First-principles data

According to DFT (PBEsol), antifluorite magnesium silicide has a polycrystalline longitudinal elastic wave velocity vl of 7.656 km s⁻¹, a transverse wave speed cT in a polycrystalline solid of 4.780 km s⁻¹ and a Debye temperature from elastic constants of 567.7 K. Experiment gives Mg2Si (Fm-3m) a Debye temperature of 578 K (from elastic constants, from measured elastic constants). According to MACE-MPA-0 (machine-learned potential), zinc-blende cadmium telluride has a polycrystalline longitudinal elastic wave velocity vl of 3.000 km s⁻¹, a transverse wave speed cT in a polycrystalline solid of 1.477 km s⁻¹ and a Debye temperature from elastic constants of 148.4 K. Experiment gives it a longitudinal speed of sound of 3.08 km/s, a transverse speed of sound of 1.7 km/s (zincblende, 300 K) and a Debye temperature of 160 K (calorimetric, limit T to 0 K). According to MACE-MPA-0 (machine-learned potential), Lu2ZnS4 (Fd-3m) (in the unit cell of Lu2CdS4) has a polycrystalline longitudinal elastic wave velocity vl of 4.044 km s⁻¹, a transverse wave speed cT in a polycrystalline solid of 2.353 km s⁻¹ and a Debye temperature from elastic constants of 266.9 K. According to PET-OMat-S (machine-learned potential), NbRu2 (Fd-3m) has a polycrystalline longitudinal elastic wave velocity vl of 5.889 km s⁻¹, a transverse wave speed cT in a polycrystalline solid of 2.836 km s⁻¹ and a Debye temperature from elastic constants of 379.0 K. At the SevenNet-0 (machine-learned potential) level, L12 MnNi3 (Pm-3m) shows a polycrystalline longitudinal elastic wave velocity vl of 5.527 km s⁻¹, a transverse wave speed cT in a polycrystalline solid of 2.638 km s⁻¹ and a Debye temperature from elastic constants of 394.1 K. According to MACE-MPA-0 (machine-learned potential), MnZn3 (Pm-3m) (remark: not the ground state) has a polycrystalline longitudinal elastic wave velocity vl of 4.514 km s⁻¹, a transverse wave speed cT in a polycrystalline solid of 2.484 km s⁻¹ and a Debye temperature from elastic constants of 341.0 K. At the MACE-MPA-0 (machine-learned potential) level, VPtSi (F-43m) (on the lattice of VNiSi) shows a polycrystalline longitudinal elastic wave velocity vl of 6.138 km s⁻¹, a transverse wave speed cT in a polycrystalline solid of 1.610 km s⁻¹ and a Debye temperature from elastic constants of 228.5 K. According to PET-MAD-S 1.6 (machine-learned potential), CuAl2 (Fm-3m) (on the lattice of PtAl2) has a polycrystalline longitudinal elastic wave velocity vl of 6.289 km s⁻¹, a transverse wave speed cT in a polycrystalline solid of 3.796 km s⁻¹ and a Debye temperature from elastic constants of 483.7 K. Measurements on unstrained CuAl2 (I4/mcm) find a Debye temperature of 402 K (single crystal, from elastic constants, pulse-echo-overlap elastic constants at 4.2 K). At the r2SCAN meta-GGA level, cobalt disilicide (I4/mmm) shows a polycrystalline longitudinal elastic wave velocity vl of 7.511 km s⁻¹, a transverse wave speed cT in a polycrystalline solid of 4.039 km s⁻¹ and a Debye temperature from elastic constants of 591.3 K. As measured, CoSi2 (Fm-3m) has a Debye temperature of 510 K. At the SevenNet-l3i5 (machine-learned potential) level, L12 NbZn3 (Pm-3m) shows a polycrystalline longitudinal elastic wave velocity vl of 4.867 km s⁻¹, a transverse wave speed cT in a polycrystalline solid of 2.322 km s⁻¹ and a Debye temperature from elastic constants of 312.5 K. At the PET-OMat-S (machine-learned potential) level, CdCuSb (F-43m) (on the lattice of MgCuSb) shows a polycrystalline longitudinal elastic wave velocity vl of 4.165 km s⁻¹, a transverse wave speed cT in a polycrystalline solid of 1.982 km s⁻¹ and a Debye temperature from elastic constants of 243.8 K. At the SevenNet-l3i5 (machine-learned potential) level, rock-salt InAs (Fm-3m) shows a polycrystalline longitudinal elastic wave velocity vl of 3.624 km s⁻¹, a transverse wave speed cT in a polycrystalline solid of 1.805 km s⁻¹ and a Debye temperature from elastic constants of 209.5 K. Experimentally, InAs (F-43m) has a longitudinal speed of sound of 4.2 km/s and a transverse speed of sound of 2.35 km/s. Experimentally, InAs (sphalerite, F-43m) has a Debye temperature of 262 K (0 K). According to GFN1-xTB (tight binding), zinc-blende Si0.5Ge0.5 has a polycrystalline longitudinal elastic wave velocity vl of 5.958 km s⁻¹, a transverse wave speed cT in a polycrystalline solid of 3.283 km s⁻¹ and a Debye temperature from elastic constants of 382.3 K. According to PET-MAD-S 1.6 (machine-learned potential), TlHgCl3 (Pm-3m) has a polycrystalline longitudinal elastic wave velocity vl of 2.977 km s⁻¹, a transverse wave speed cT in a polycrystalline solid of 1.428 km s⁻¹ and a Debye temperature from elastic constants of 155.7 K. At the PET-MAD-S 1.6 (machine-learned potential) level, Heusler TaRu2Al (Fm-3m) shows a polycrystalline longitudinal elastic wave velocity vl of 5.687 km s⁻¹, a transverse wave speed cT in a polycrystalline solid of 3.207 km s⁻¹ and a Debye temperature from elastic constants of 435.3 K. According to DFT (PBEsol), ordered Ca0.75Sr0.25 (Pm-3m) has a polycrystalline longitudinal elastic wave velocity vl of 3.518 km s⁻¹, a transverse wave speed cT in a polycrystalline solid of 1.797 km s⁻¹ and a Debye temperature from elastic constants of 170.7 K. According to r2SCAN meta-GGA, antifluorite magnesium stannide has a polycrystalline longitudinal elastic wave velocity vl of 5.107 km s⁻¹, a transverse wave speed cT in a polycrystalline solid of 3.138 km s⁻¹ and a Debye temperature from elastic constants of 348.8 K. When it is measured, the Debye temperature is 340 K (from elastic constants, from measured elastic constants). At the rigid-ion Morse (force field) level, titanium orthosilicate (I-4) shows a polycrystalline longitudinal elastic wave velocity vl of 8.934 km s⁻¹, a transverse wave speed cT in a polycrystalline solid of 4.216 km s⁻¹ and a Debye temperature from elastic constants of 520.2 K. At the MACE-MPA-0 (machine-learned potential) level, fcc palladium shows a polycrystalline longitudinal elastic wave velocity vl of 4.214 km s⁻¹, a transverse wave speed cT in a polycrystalline solid of 2.016 km s⁻¹ and a Debye temperature from elastic constants of 270.6 K. When Pd (Fm-3m) is measured, the longitudinal speed of sound is 4540 m/s (fcc, 293 K), the transverse speed of sound is 1900 m/s (fcc) and the Debye temperature is 275 K (fcc, calorimetric, approximate). At the SevenNet-l3i5 (machine-learned potential) level, ordered Al0.25In0.75Bi (P-43m) shows a polycrystalline longitudinal elastic wave velocity vl of 2.630 km s⁻¹, a transverse wave speed cT in a polycrystalline solid of 1.167 km s⁻¹ and a Debye temperature from elastic constants of 115.8 K. At the DFT (PBEsol) level, calcium hexaboride (Pm-3m) shows a polycrystalline longitudinal elastic wave velocity vl of 10.36 km s⁻¹, a transverse wave speed cT in a polycrystalline solid of 5.834 km s⁻¹ and a Debye temperature from elastic constants of 895.2 K. In experiments on it, the Debye temperature is 700 K (diffraction, x-ray). At the MACE-MPA-0 (machine-learned potential) level, AgZn (P4/mmm) (initial symmetry P4/mmm) (remark: doubtful) shows a polycrystalline longitudinal elastic wave velocity vl of 3.568 km s⁻¹, a transverse wave speed cT in a polycrystalline solid of 1.491 km s⁻¹ and a Debye temperature from elastic constants of 198.9 K. As measured, AgZn (Pm-3m) has a Debye temperature of 217 K (from the low-temperature heat capacity, on a polycrystal). At the SevenNet-0 (machine-learned potential) level, Co3PbC (Pm-3m) shows a polycrystalline longitudinal elastic wave velocity vl of 4.270 km s⁻¹, a transverse wave speed cT in a polycrystalline solid of 1.791 km s⁻¹ and a Debye temperature from elastic constants of 264.2 K. According to PET-OMat-S+D3(BJ) (machine-learned potential), Al3As2Sb (C222_1) has a polycrystalline longitudinal elastic wave velocity vl of 5.363 km s⁻¹, a transverse wave speed cT in a polycrystalline solid of 2.997 km s⁻¹ and a Debye temperature from elastic constants of 340.9 K.